Relaxed structures from a DFT study of Mn on Sb's site in Sb2S3 (Pnma)

They can include metastable forms and reference structures, such as a clean host or a free molecule. Learned potentials proposed many of the starting structures, and made any amorphous part.

A periodic cell (MnS36Sb23, charge -2, net moment 4 μB), relaxed in DD-RSH-CAM:
60
Lattice="0 0 -11.2231 0 -11.4668 0 -11.522 0 0" pbc="T T T"
Sb -1.827 -6.983 -10.654
Sb -9.635 -6.92 -10.623
Sb -5.727 -6.913 -10.359
S -5.766 -1.485 -10.155
S -1.957 -1.476 -10.156
S -9.611 -1.396 -10.192
S -9.672 -9.193 -9.611
S -1.812 -9.205 -9.612
S -5.76 -9.153 -9.416
Sb -7.77 -2.557 -8.962
Sb -11.512 -2.538 -8.974
Sb -3.879 -2.551 -8.906
S -11.493 -6.283 -8.821
S -7.679 -6.259 -8.731
S -3.823 -6.276 -8.725
S -11.517 -0.581 -7.387
S -7.747 -0.591 -7.385
S -3.86 -0.567 -7.387
Sb -11.493 -8.212 -7.227
Sb -7.65 -8.241 -7.24
Sb -3.819 -8.25 -7.229
S -1.893 -3.451 -6.61
S -5.797 -3.45 -6.626
S -9.619 -3.478 -6.528
S -1.874 -7.167 -5.963
S -9.593 -7.171 -5.942
S -5.735 -7.239 -5.931
Sb -9.64 -1.194 -5.634
Sb -5.799 -1.211 -5.643
Sb -1.96 -1.204 -5.643
Sb -7.683 -4.527 -4.828
Sb -3.837 -4.538 -4.824
Sb -0.004 -4.528 -4.813
S -7.711 -10.058 -4.528
S -3.816 -10.052 -4.545
S -0.007 -10.071 -4.516
S -3.863 -2.25 -3.953
S -7.667 -2.272 -3.883
S -0.044 -2.277 -3.852
Sb -5.77 -9.021 -3.261
Sb -9.621 -9.012 -3.245
Sb -1.925 -9.017 -3.238
S -9.585 -5.144 -3.084
S -5.722 -5.134 -3.087
S -1.967 -5.125 -3.074
S -5.74 -10.98 -1.749
S -1.85 -10.952 -1.653
S -9.677 -10.934 -1.648
Sb -9.573 -3.164 -1.537
Sb -5.695 -3.176 -1.474
Sb -1.976 -3.159 -1.475
S -11.508 -7.749 -1.112
S -7.664 -8.064 -1.028
S -3.831 -8.079 -1.019
S -7.704 -4.265 -0.3
S -3.859 -4.321 -0.267
S -11.497 -4.2 -0.301
Mn -11.518 -10.014 -0.079
Sb -7.792 -10.281 -0.003
Sb -3.772 -10.342 -0.049

A periodic cell (MnS36Sb23, charge -4, net moment 4 μB), relaxed in DD-RSH-CAM:
60
Lattice="0 0 -11.2231 0 -11.4668 0 -11.522 0 0" pbc="T T T"
Sb -3.641 -10.43 -11.173
Sb -1.911 -7.032 -10.731
Sb -9.666 -6.958 -10.544
S -2.092 -1.314 -10.352
Sb -5.723 -6.953 -10.273
S -5.733 -1.454 -10.25
S -9.605 -1.35 -10.225
S -1.794 -9.248 -9.651
S -9.68 -9.212 -9.58
S -5.757 -9.213 -9.402
Sb -11.067 -3.171 -9.389
Sb -8.143 -3.162 -9.348
Sb -3.841 -2.503 -9.185
S -11.518 -6.309 -8.795
S -7.653 -6.306 -8.669
S -3.824 -6.313 -8.683
S -7.749 -0.585 -7.353
S -0.026 -0.567 -7.376
S -3.857 -0.549 -7.394
Sb -11.5 -8.186 -7.099
Sb -3.784 -8.221 -7.066
Sb -7.662 -8.258 -7.043
S -5.767 -3.451 -6.489
S -1.903 -3.452 -6.431
S -9.678 -3.435 -6.423
S -9.595 -7.125 -5.88
S -1.9 -7.094 -5.893
S -5.767 -7.196 -5.848
Sb -5.885 -1.137 -5.765
Sb -1.905 -1.084 -5.791
Sb -9.655 -1.048 -5.783
Sb -0.054 -4.492 -4.85
Sb -7.649 -4.535 -4.786
Sb -3.873 -4.499 -4.68
S -11.519 -9.97 -4.514
S -7.701 -9.974 -4.511
S -3.797 -10.004 -4.509
S -7.697 -2.294 -3.758
S -3.855 -2.281 -3.689
S -0.001 -2.319 -3.665
Sb -9.625 -8.958 -3.209
Sb -5.79 -8.961 -3.229
Sb -1.942 -8.95 -3.217
S -9.562 -5.176 -3.056
S -5.809 -5.155 -2.986
S -1.955 -5.15 -2.986
Sb -9.619 -3.005 -1.936
S -5.77 -10.951 -1.76
S -9.645 -10.926 -1.674
S -1.803 -10.916 -1.677
Sb -2.023 -3.035 -1.613
Sb -5.731 -3.054 -1.472
S -11.493 -7.741 -1.103
S -7.662 -8.075 -1.016
S -3.795 -8.09 -1.012
S -11.491 -4.22 -0.411
S -7.688 -4.286 -0.329
S -3.856 -4.251 -0.29
Mn -11.45 -10.023 -0.086
Sb -7.664 -10.301 -0.008

A periodic cell (MnS36Sb23, charge +4), relaxed in DD-RSH-CAM:
60
Lattice="0 0 -11.2231 0 -11.4668 0 -11.522 0 0" pbc="T T T"
Mn -10.746 -10.063 -11.198
Sb -8.93 -7.055 -10.453
Sb -5.065 -7.004 -10.464
Sb -1.12 -7.04 -10.509
S -6.677 -1.005 -10.387
S -10.438 -0.996 -10.274
S -2.514 -1.502 -10.175
S -8.986 -9.452 -9.669
S -0.947 -9.453 -9.7
S -5.307 -9.324 -9.593
Sb -8.471 -1.96 -9.004
Sb -0.59 -2.352 -8.917
S -10.736 -6.47 -8.781
S -7.175 -6.418 -8.759
S -3.215 -6.514 -8.744
Sb -4.382 -2.398 -8.735
S -4.432 -0.329 -7.368
Sb -7.106 -8.447 -7.177
Sb -3.231 -8.43 -7.184
S -0.67 -0.436 -7.229
S -8.307 -0.275 -7.213
Sb -10.87 -8.517 -7.07
S -2.704 -3.368 -7.065
S -10.176 -3.466 -6.66
S -6.396 -3.422 -6.707
S -5.157 -7.379 -5.969
S -1.274 -7.353 -6.009
S -9.01 -7.346 -5.89
Sb -2.614 -1.195 -5.832
Sb -6.517 -1.213 -5.597
Sb -10.299 -1.304 -5.426
Sb -8.305 -4.42 -5.187
Sb -0.621 -4.542 -4.756
Sb -4.483 -4.593 -4.7
S -10.936 -9.994 -4.479
S -7.138 -9.963 -4.475
S -3.222 -10.04 -4.326
S -8.263 -2.3 -3.886
S -0.564 -2.288 -3.777
S -4.625 -2.384 -3.539
S -10.293 -5.367 -3.29
Sb -9.037 -8.863 -3.248
Sb -5.194 -8.913 -3.21
Sb -1.312 -8.91 -3.158
S -6.278 -5.429 -3.183
S -2.472 -5.186 -3.062
Sb -6.202 -3.389 -1.793
S -5.324 -10.893 -1.678
Sb -10.195 -3.545 -1.588
S -9.095 -10.806 -1.489
S -0.958 -10.807 -1.534
Sb -2.479 -3.14 -1.545
S -3.18 -7.98 -1.016
S -7.174 -7.878 -0.991
S -10.704 -7.874 -0.867
S -4.358 -4.153 -0.293
S -8.526 -4.746 -0.161
S -0.608 -4.25 -0.232
Sb -7.068 -10.174 -0.056
Sb -2.943 -10.238 -0.001

A periodic cell (MnS36Sb23, charge +4, net moment 4 μB), relaxed in DD-RSH-CAM:
60
Lattice="0 0 -11.2231 0 -11.4668 0 -11.522 0 0" pbc="T T T"
Mn -10.84 -10.273 -11.202
Sb -3.07 -10.259 -11.18
Sb -8.979 -7.069 -10.472
Sb -1.153 -7.127 -10.468
Sb -5.088 -6.926 -10.471
S -6.615 -0.973 -10.392
S -10.323 -1.279 -10.188
S -2.422 -1.516 -10.146
S -8.886 -9.426 -9.599
S -5.307 -9.23 -9.566
S -1.194 -9.412 -9.524
Sb -0.557 -2.494 -8.852
Sb -8.305 -2.082 -8.942
S -10.791 -6.486 -8.795
S -3.156 -6.386 -8.798
S -7.24 -6.342 -8.792
Sb -4.311 -2.355 -8.707
S -0.611 -0.491 -7.267
S -4.412 -0.307 -7.343
Sb -7.119 -8.372 -7.242
Sb -3.236 -8.358 -7.22
S -8.237 -0.318 -7.215
Sb -10.885 -8.535 -7.073
S -2.716 -3.343 -6.947
S -10.107 -3.466 -6.702
S -6.324 -3.427 -6.615
S -5.169 -7.211 -6.064
S -1.263 -7.356 -6.013
S -9.05 -7.32 -5.936
Sb -2.556 -1.141 -5.789
Sb -10.274 -1.307 -5.472
Sb -6.488 -1.196 -5.538
Sb -8.294 -4.452 -5.129
Sb -4.504 -4.563 -4.765
Sb -0.622 -4.553 -4.787
S -7.115 -9.866 -4.551
S -10.957 -10.032 -4.455
S -3.283 -9.91 -4.451
S -8.265 -2.316 -3.859
S -0.58 -2.281 -3.857
S -4.555 -2.36 -3.52
Sb -5.221 -8.821 -3.282
S -10.283 -5.382 -3.316
Sb -1.35 -8.951 -3.152
Sb -9.037 -8.919 -3.216
S -6.295 -5.377 -3.19
S -2.445 -5.233 -3.103
Sb -6.195 -3.324 -1.822
S -5.272 -10.776 -1.711
S -8.899 -10.896 -1.609
S -1.244 -10.909 -1.616
Sb -2.466 -3.22 -1.576
Sb -10.26 -3.64 -1.53
S -7.207 -7.844 -0.979
S -3.131 -7.925 -0.926
S -10.783 -7.767 -0.875
S -4.366 -4.136 -0.315
S -0.685 -4.423 -0.189
Sb -7.069 -10.156 -0.06
S -8.552 -4.736 -0.139

A periodic cell (MnS36Sb23, charge +1, net moment 3 μB), relaxed in DD-RSH-CAM:
60
Lattice="0 0 -11.2231 0 -11.4668 0 -11.522 0 0" pbc="T T T"
Sb -9.661 -7.102 -10.486
Sb -1.909 -7.096 -10.483
Sb -5.782 -6.955 -10.492
S -5.769 -1.459 -10.161
S -9.612 -1.403 -10.171
S -1.933 -1.436 -10.159
S -9.73 -9.341 -9.568
S -1.821 -9.323 -9.561
S -5.781 -9.146 -9.437
Sb -7.696 -2.506 -8.908
Sb -3.846 -2.525 -8.895
Sb -0.003 -2.506 -8.933
S -7.818 -6.297 -8.818
S -3.741 -6.321 -8.791
S -0.007 -6.33 -8.827
S -3.832 -0.555 -7.351
S -7.686 -0.545 -7.355
Sb -7.709 -8.302 -7.255
S -11.518 -0.551 -7.349
Sb -3.825 -8.319 -7.245
Sb -0.003 -8.294 -7.138
S -9.583 -3.453 -6.594
S -1.908 -3.454 -6.601
S -5.752 -3.437 -6.615
S -5.771 -7.184 -6.094
S -9.625 -7.174 -5.965
S -1.902 -7.187 -5.964
Sb -9.612 -1.208 -5.635
Sb -5.763 -1.209 -5.617
Sb -1.917 -1.214 -5.629
Sb -3.806 -4.552 -4.855
Sb -7.675 -4.547 -4.857
Sb -11.496 -4.554 -4.844
S -7.705 -9.98 -4.554
S -3.841 -9.986 -4.558
S -0.012 -10.059 -4.54
S -11.509 -2.308 -3.868
S -7.651 -2.313 -3.87
S -3.842 -2.311 -3.883
Sb -9.627 -8.986 -3.264
Sb -5.767 -8.951 -3.284
Sb -1.917 -9.014 -3.256
S -9.577 -5.18 -3.12
S -5.737 -5.227 -3.126
S -1.904 -5.174 -3.121
S -5.765 -10.899 -1.76
S -9.678 -10.907 -1.671
S -1.89 -10.942 -1.671
Sb -5.728 -3.275 -1.579
Sb -9.566 -3.183 -1.605
Sb -1.893 -3.189 -1.584
S -0.012 -7.672 -1.05
S -7.73 -8.035 -0.959
S -3.818 -8.036 -0.953
S -7.67 -4.293 -0.318
S -3.771 -4.324 -0.314
S -11.477 -4.197 -0.302
Mn -0.023 -10.05 -0.115
Sb -3.793 -10.355 -0.024
Sb -7.785 -10.34 -0.004

A periodic cell (MnS36Sb23, net moment 4 μB), relaxed in DD-RSH-CAM:
60
Lattice="0 0 -11.2231 0 -11.4668 0 -11.522 0 0" pbc="T T T"
Sb -9.67 -6.966 -10.644
Sb -1.855 -6.99 -10.634
Sb -5.755 -6.927 -10.304
S -9.637 -1.41 -10.15
S -5.787 -1.452 -10.127
S -1.947 -1.437 -10.144
S -9.668 -9.193 -9.597
S -1.829 -9.207 -9.591
S -5.766 -9.177 -9.407
Sb -7.716 -2.514 -8.894
Sb -3.863 -2.534 -8.885
Sb -0.024 -2.519 -8.914
S -11.52 -6.284 -8.835
S -7.648 -6.254 -8.705
S -3.857 -6.282 -8.705
S -3.845 -0.558 -7.351
S -0.014 -0.553 -7.351
S -7.708 -0.547 -7.35
Sb -7.678 -8.252 -7.224
Sb -3.828 -8.279 -7.203
Sb -11.513 -8.219 -7.233
S -9.614 -3.442 -6.578
S -5.77 -3.425 -6.611
S -1.916 -3.443 -6.586
S -9.609 -7.152 -5.97
S -1.897 -7.163 -5.971
S -5.745 -7.262 -5.915
Sb -9.627 -1.185 -5.625
Sb -5.783 -1.196 -5.611
Sb -1.944 -1.191 -5.625
Sb -3.824 -4.551 -4.843
Sb -11.513 -4.541 -4.84
Sb -7.684 -4.55 -4.847
S -7.708 -10.061 -4.537
S -3.819 -10.062 -4.546
S -0.005 -10.082 -4.536
S -7.675 -2.302 -3.878
S -3.855 -2.298 -3.885
S -0.004 -2.301 -3.851
Sb -9.603 -9.03 -3.261
Sb -5.767 -9.008 -3.27
Sb -1.924 -9.038 -3.268
S -9.583 -5.159 -3.106
S -5.754 -5.183 -3.116
S -1.928 -5.161 -3.107
S -5.751 -10.963 -1.744
S -1.867 -10.94 -1.654
S -9.668 -10.925 -1.643
Sb -9.575 -3.157 -1.596
Sb -5.745 -3.212 -1.575
Sb -1.918 -3.165 -1.587
S -7.679 -8.048 -1.052
S 0 -7.746 -1.089
S -3.84 -8.054 -1.037
S -7.664 -4.266 -0.328
S -3.82 -4.275 -0.323
S -11.499 -4.19 -0.32
Mn -0.001 -10.053 -0.062
Sb -7.76 -10.275 -0.017
Sb -3.769 -10.298 -0.038
